Simulation summary

* Sn3SSe5 in P3m1: r2SCAN0 calculated E_gap 1.79 eV [measured: Sn3SSe5 (alloy, P-3m1): optical gap 1.41 eV (300 K, piezoreflectance)]
* tetragonal manganese mononitride, +1.5% uniaxial strain along [110]: hybrid DFT (HSE06) calculated E_gap 0.00 eV
* CaRhGeSi2 in I4mm, on the lattice of SrRhGeSi2: hybrid DFT (HSE06) calculated E_gap 0.00 eV
* BaMg2SbBi in P3m1, on the lattice of SrMg2SbBi: DFT (r2SCAN) calculated E_gap 1.06 eV
* La2NiSn3 in Pmm2, on the lattice of La2NiGe3: HSEsol calculated E_gap 0.00 eV
* In3AlP2As2 in Amm2, +0.5% uniaxial strain along [001]: r2SCAN+D3(BJ) calculated E_gap 1.06 eV
* CrB-type CaSi in Cmcm: hybrid DFT (HSE06) calculated E_gap 0.00 eV
* Sc4YAlN6 in Amm2: DFT (PBEsol) (remark: doubtful: the gap is so narrow that the bands may be crossed or inverted) calculated E_gap 0.13 eV
* aluminium niobate in F-43m: DD-PBE0 calculated E_gap 9.17 eV
* Sr4BaO5 in I4/mmm: optB88-vdW calculated E_gap 2.27 eV
* LiZn2AlSe4 in I-4: DFT (r2SCAN) calculated E_gap 2.58 eV
* diiron silicide in P-3m1: HISS calculated E_gap 0.00 eV
* Ca4Au4Bi3As in Imm2: HSEsol+SOC calculated E_gap 0.00 eV
* BeZn3S4 in R3m, +2.4% uniaxial strain along [1-100], other dimensions held: hybrid DFT (HSE06) calculated E_gap 3.68 eV
* CaMgH2N2 in Pnnm: hybrid DFT (HSE06) calculated E_gap 3.80 eV
* HfNbSi in Ima2: DFT (r2SCAN) calculated E_gap 0.00 eV
* LaGaSe2 in P2_1, +3% biaxial strain in the (001) plane, other dimensions held: DFT (LDA) calculated E_gap 0.62 eV
* PtIr2Si4 in R-3m, at 3 GPa: OFR2 calculated E_gap 0.00 eV
* ordered ScAl0.5In0.5 in Fm-3m: AM05 calculated E_gap 0.00 eV
* Ta4CuAl3 in P3m1: r2SCAN+SOC calculated E_gap 0.00 eV
* Pb2Cd2SSe3 in Pm: GLLB-SC calculated E_gap 1.05 eV
* HfPtSe3Te in P3m1, +1.5% biaxial strain in the (0001) plane: HSE06+D3(BJ) calculated E_gap 0.00 eV
* HP3-silicon disulfide, +1% uniaxial strain along [100], other dimensions held: hybrid DFT (HSE06) calculated E_gap 4.24 eV
* KRbSr2Bi2 in P4mm: DD-RSH-CAM calculated E_gap 1.44 eV